First-principles data

CuCrTiS4 [Ima2]
functional: PBEsol
net magnetic moment: 0.42 μB/atom

Cr1 S4 Ta1 [P-6m2, #187], +1.5% isotropic strain within the (0001) plane
functional: rev-vdW-DF2
strain normal to the (0001) plane: -0.427 %

A15 Ta3Ge [Pm-3n]
functional: PBEsol
density of states within about 0.2 eV of the Fermi level: 1.090 states/eV per atom

Se1 Te1 Zn2 [R3m, #160]
functional: Stillinger-Weber (force field)
volume: 25.6 Å³/atom

CdPb5O6, sheet
functional: revPBE
calculated band gap: 2.38 eV

rock-salt TiN [Fm-3m]
functional: r2SCAN
volume: 9.5 Å³/atom
measured: volume = 9.51 Å³/atom (diffraction)

Cu1 Y1 [Pm-3m, #221]
functional: PBEsol
density of states within about 0.2 eV of the Fermi level: 0.593 states/eV per atom
mean Fermi velocity: 5.756 10⁵ m/s

C1 Mn1 Mo1 N1 [P-6m2, #187]
functional: SevenNet-0 (machine-learned potential)
lowest optical phonon at the zone centre (negative if imaginary): -45.01 cm⁻¹

Mg1 Na2 Se2 [Ibam, #72], uniaxially strained by +2.4% along [001], zero transverse strain
functional: PBEsol
energy relative to the unstrained cell: 1.050 meV/atom
uniaxial stress, positive in tension: 0.808 GPa

Mg1 O2 Zn1 [R-3m, #166], -1% isotropic strain within the (0001) plane
functional: revPBE+D3(BJ)
energy relative to the unstrained cell: 2.415 meV/atom
mean in-plane stress, positive in tension: -3.645 GPa

matlockite PbFCl, -3% isotropic strain within the (001) plane
functional: PBE
lattice constant a: 4.019 Å
lattice constant c: 7.744 Å
density: 6.947 g/cm³
mean distance to the nearest neighbour: 2.719 Å
shortest distance from F to its first shell of neighbours: 2.546 Å
longest distance from F to its first shell of neighbours: 2.546 Å
measured: unstrained PbFCl (matlockite, P4/nmm): a = 4.106, c = 7.23 Å, density = 7.05 g/cm³

Ag1 Co2 Cu3 Sn2 [Amm2, #38]
functional: PBE
density of states within about 0.2 eV of the Fermi level: 0.702 states/eV per atom
spin polarisation near the Fermi level: -33.54 %
largest spin moment on one atom: 0.879 μB

Zr2PtCu [P4/mmm]
functional: PET-OMat-S (machine-learned potential)
formation energy: -0.55 eV/atom

Hf2 Nb1 O8 Zr1 [P-4m2, #115]
functional: PBEsol
volume: 10.7 Å³/atom

Ge2 Nb1 Sc1 [Amm2, #38]
functional: rSCAN
remark: doubtful: it includes the strain energy of another functional's geometry
formation energy: -0.42 eV/atom

cubic Cs3Sb [Fm-3m], +2.4% uniaxial strain along [110]
functional: PBEsol
mean electron effective mass: 0.16 m_e

Cd1 Mg2 O4 Zn1 [P-4m2, #115], -2% uniaxial strain parallel to [110]
functional: PBEsol
volume: 12.8 Å³/atom

Cs4 Ge3 S3 [Fmm2, #42], P = 1 GPa
functional: revTPSS
density of states within about 0.2 eV of the Fermi level: 0.265 states/eV per atom

Lu1 O3 Y1 [P3m1, #156], uniaxially strained by +2.4% along [0001], zero transverse strain
functional: AM05
calculated band gap: 4.36 eV

Mg3 Sb2 [P-3m1, #164], uniaxially strained by +1.6% along [0001], zero transverse strain
functional: LDA
calculated smallest direct gap: 1.200 eV

S1 Se1 Sn1, two-dimensional crystal
functional: PBEsol
remark: doubtful
electron affinity: 5.44 eV

Mo1 Si4 Ti2 W1 [Pm, #6]
functional: RPBE
density of states within about 0.2 eV of the Fermi level: 0.549 states/eV per atom

cubic SrTiO3 [Pm-3m], -1% uniaxial strain along [001]
functional: AM05
remark: without LO-TO splitting
highest zone-center phonon frequency: 549 cm-1
measured: unstrained SrTiO3 (cubic perovskite, Pm-3m): highest zone-centre phonon = 546 cm⁻¹ (earlier experimental reports)

Nb1 O4 Ta1 [Cmmm, #65]
functional: SevenNet-l3i5 (machine-learned potential)
remark: without LO-TO splitting
highest zone-center phonon frequency: 614 cm-1